When HfSnO4 (Cmmm) is calculated with DFT-HSE06, the Raman scattering efficiency of the strongest peak above 50 cm⁻¹ (HSE06) is 67.0 10⁻⁹ per cm and steradian, the HSE06 Raman efficiency summed over all non-longitudinal modes above 50 cm⁻¹ is 182.2 10⁻⁹ per cm and steradian, the fraction of the total integrated Raman intensity in the strongest peak (HSE06) is 37 % and the highest Γ-point phonon frequency without LO–TO splitting (HSE06) is 785 cm^-1.
When pseudobrookite MgTi2O5 is calculated with DFT-HSE06, the Raman scattering efficiency of the strongest peak above 50 cm⁻¹ (HSE06) is 435.0 10⁻⁹ per cm and steradian, the HSE06 Raman efficiency summed over all non-longitudinal modes above 50 cm⁻¹ is 1968.6 10⁻⁹ per cm and steradian, the fraction of the total integrated Raman intensity in the strongest peak (HSE06) is 22 % and the highest Γ-point phonon frequency without LO–TO splitting (HSE06) is 801 cm^-1. In experiments on it, the highest zone-centre phonon is 784 cm⁻¹ (at room temperature, by Raman spectroscopy, on a powder).